compound	space group	case	theory	computed band gap [eV]	measured
HfSnPb$_2$O$_6$	P4mm	-	PBE0@PBE	4.2	-
ordered W$_{0.5}$Mo$_{0.5}$Te$_2$	Pmn2$_1$	-	DFT-LDA	0.0	-
MgSn2O3	P21/m	-	HSE06@PBE	2.0	-
β-molybdenum disilicide	-	-	HSEsol	0.6	-
ordered SnGe$_{1.5}$Si$_{0.5}$N$_4$	C2/m	-	HSE06@PBE	2.1	-
ordered PbSn$_2$S$_{1.5}$Se$_{1.5}$	P2/m	+0.8% biaxial strain in the (001) plane	r2SCAN meta-GGA	0.0	-
sphalerite-type cadmium selenide	-	+1.5% biaxial strain in the (111) plane, other dimensions held	PBE+D4	0.5	unstrained CdSe (zincblende, F-43m): band gap = 1.7 eV (300 K)
sodium bismuth fluoride	R-3m	-	GW (G₀W₀@PBE)	7.1	-
Al$_7$Co$_3$Ti$_6$	Pmm2	at 15 GPa	DFT (PBEsol)	0.0	-
NbK$_6$SbSe$_8$	R3	-	r2SCAN meta-GGA	1.9	-
magnesite (MgCO3)	R-3c	+3.6% uniaxial strain along [11-20]	HSE06@PBE	7.1	-
Ni$_4$CuY	Cmmm	-	r2SCAN meta-GGA	0.0	-
Co$_2$Ta	Fd-3m	+1% biaxial strain in the (111) plane	r2SCAN meta-GGA	0.0	-
KNCO	R3m	-	DFT-LDA	4.3	-
MoGa4	Immm	-	RPBE	0.0	-
ScGe$_2$SbTe$_5$	P3m1	+3% biaxial strain in the (0001) plane	GLLB-SC	0.6	-
Zr$_2$LaNaO$_6$	Amm2	-	HSE06@PBE	5.4	-
rosiaite-type strontium metaantimonate	-	-3% uniaxial strain along [0001], other dimensions held	HSE06@PBE	4.7	unstrained SrSb2O6 (P-31m): band gap = 5.0 eV (powder, optical)
MoSeTe	P-6m2	+0.5% biaxial strain in the (0001) plane	DFT-LDA	0.5	-
GeSi4C4Sn	P3m1	+2% biaxial strain in the (10-10) plane	DFT (PBEsol)	0.0	-
trititanium pentoxide	C2/m	-1% biaxial strain in the (100) plane	r2SCAN meta-GGA	0.0	unstrained Ti3O5 (C2/m): band gap = 0.14 eV
antiperovskite Mn3GaC	Pm-3m	spins ferromagnetic	BLYP	0.0	-
PbSnCa$_2$O$_6$	Fm-3m	on the lattice of Sr2SnPbO6	r2SCAN+rVV10	0.5	-
LiPNF	R3m	on the lattice of LiAsNF	PBE0@PBE	2.6	-